Computed values

compound, symmetry, case, functional, remark, result, observed
FePd2Se2, #72, "-2.4% uniaxial strain along [010], other dimensions held", PET-OMat-S (machine-learned potential), -, E(ε) − E(0) 5.265 meV/atom; stress along the uniaxial loading direction (positive for tension) -4.545 GPa, -
BiFeNbO6Sr, #146, -, r²SCAN, doubtful, orientationally averaged effective hole mass (harmonic average) 5.559 m0, -
La4PS2Ti, #10, -, r²SCAN+D3(BJ), -, calculated band-gap energy 0.00 eV, -
Bi2SeTe2, #160, -, HSE06, -, calculated smallest direct gap 0.863 eV, Bi2SeTe2 (R-3m): band gap = 0.3 eV
BeCdHgSe3, #8, -, TASK, -, orientationally averaged effective hole mass (harmonic average) 0.343 m0, -
FePd2PtNi4, Pmmm, -, r²SCAN, -, formation energy -0.07 eV/atom, -
Ca4O6Ru, #167, -, PBEsol, -, "near-Fermi-level density of states (DOS, window half-width ≈ 0.4 eV) 0.293 states/eV per atom; electron spin polarization in an energy window around EF -75.24 %; maximum local spin moment 1.344 μ_B", -
CsCl-type strontium monoselenide, #221, -, WC, -, CBM effective mass 0.39 m0, -
PRh3Sr4, #25, -, PET-OMat-S (machine-learned potential), -, incompressibility 43 GPa, -
carbon dioxide, #167, at 2 GPa, LDA, -, volume 11.0 Å³ per atom, "CO2 (Pa-3) at ambient pressure: volume = 14.82 Å³/atom (150 K, diffraction)"
ilmenite-type zinc metatitanate, -, +0.5% uniaxial strain along [0001], r²SCAN, doubtful, CBM effective mass 3.16 m0, -
AgAu4Eu2Sn3, #115, -, r²SCAN, -, calculated band-gap energy 0.00 eV, -
europium hydride chloride, #129, "+1% uniaxial strain along [110], other dimensions held", r²SCAN, -, magnetization M 2.33 μB per atom, -
TaMn2In, P4/mmm, spins alternating (110) planes, PBEsol, -, "near-Fermi-level density of states (DOS, window half-width ≈ 0.4 eV) 0.934 states/eV per atom; maximum local spin moment 1.216 μ_B; energy relative to the FM-initialized state 27.92 meV per Mn atom", -
Ir2Si2Sr, #139, -, HSE06, -, "near-Fermi-level density of states (DOS, window half-width ≈ 0.2 eV) 0.201 states/eV per atom", -
AuNi8PdSn2, #2, -, r²SCAN, -, "near-Fermi-level density of states (DOS, window half-width ≈ 0.4 eV) 1.268 states/eV per atom", -